formula & space group & case & measured & theory & remark & calculated electronic band gap [eV] \\
\hline
(1 1 0)-oriented Zr8N2O3 surface & C2/m & 11.0 Å slab & - & PBEsol & - & 0.00 \\
Cu2MoO5 & C2/m & - & - & HSE06 & - & 2.74 \\
(1 0 0)-oriented Mg3S2Se surface & Immm & 7.4 Å slab & - & GW (G0W0@PBEsol) & - & 3.28 \\
(1 0 0)-oriented Y2Ni2Ga surface & Immm & 6.2 Å slab & - & HSE12s & - & 0.00 \\
(0 1 0)-oriented TiNiSi-type MnCoGe surface & - & 7.4 Å slab & - & HSEsol & - & 0.00 \\
(1 0 0)-oriented FeCo4Ni8 surface & C2/m & 11.7 Å slab & - & AM05 & - & 0.00 \\
Mg2AlGaTe2Se3 & C2/m & - & - & HSE06+D3(BJ) & - & 0.00 \\
Sr2Sc2Ag2Te3Se3 & Amm2 & - & - & mTASK & - & 1.59 \\
(0 1 0)-oriented Cs2Al2P2S surface & C2/m & 7.9 Å slab & - & HSE06 & - & 2.39 \\
Cr3Co & - & slab cut parallel to the (001) plane, roughly 8 Å in thickness, corresponding to a {110} face of the cubic parent & - & r2SCAN & doubtful & 0.00 \\
AuSO4 & I-4 & - & - & r2SCAN & - & 0.00 \\
MgLu2Ge2 & P4/mbm & - & - & optB88-vdW & - & 0.00 \\
(10-11)-oriented Mn2ZnO6 surface & P-31m & 11.9 Å slab & - & HSE06 & doubtful & 0.27 \\
(1 0 0)-oriented Ba2IrO4 surface & I4/mmm & 6.0 Å slab & Ba2IrO4 (I4/mmm): band gap 0.11 eV (film, 295 K, optical absorption edge) & HSE06 & - & 0.00 \\
Ni6Ge2Si & P-62m & (10-10) surface, 11.1 Å film & - & HSE06 & - & 0.00 \\
(0 0 1)-oriented Ta2WC3 surface & I4/mmm & 6.6 Å slab & - & HSE06 & - & 0.00 \\
Ir3InAl2 & P4/mmm & (110) surface, 6.3 Å film & - & HSE06 & - & 0.00 \\
(0 1 0)-oriented LaIrAl surface & Pnma & 6.4 Å slab & - & r2SCAN+SOC & - & 0.00 \\
(0001)-oriented Li3As surface & P63/mmc & 3.9 Å slab & - & GW (G0W0@r2SCAN) & - & 2.64 \\
WAgCu & - & slab cut parallel to the (100) plane, approximately 11 Å thick & - & r2SCAN-L & - & 0.00 \\
HfTe & I41md & - & - & mBEEF & - & 0.00 \\
ordered Zn0.5Cd0.5Se & Pmn21 & - & Zn0.5Cd0.5Se (alloy, F-43m): band gap 2.1 eV (experimental value quoted from Adachi's 2009 compilation) & B1WC & - & 1.80 \\
ZnGeO3 & Pnma & - & - & SCAN+rVV10 & - & 2.64 \\
Ni2ZnSn2Pb2 & Cm & - & - & HISS & - & 0.00 \\
TiFe2Al5 & I4/mmm & - & - & PBEsol+DMFT & - & 0.00 \\
triclinic IrTe2 & P-1 & (001) surface, 8.5 Å film & bulk IrTe2 (C2/m): band gap 0 eV (a metal, no gap) & HSE06 & - & 0.00 \\
(11-20)-oriented LiSrP surface & P-6m2 & 6.4 Å slab & - & TASK & - & 1.64 \\
(0 1 0)-oriented Sn5HgSe6 surface & C2/m & 18.8 Å slab & - & HSE06 & - & 0.00 \\
Ca8PN4 & F-43m & - & - & HSE06 & - & 0.00 \\
(11-20)-oriented Hf2PtNiSi2 surface & R3m & 10.4 Å slab & - & TASK & - & 0.20 \\
Ba3SrCu2O6 & C2 & - & - & r2SCAN & doubtful: a missing or small moment may come from starting with too little spin, or none & 0.17 \\
La4Ti3O12 & R-3 & - & optical gap 3.9 eV (at an unstated temperature, from a diffuse-reflectance Tauc plot, on a powder) & r2SCAN+rVV10 & - & 3.46 \\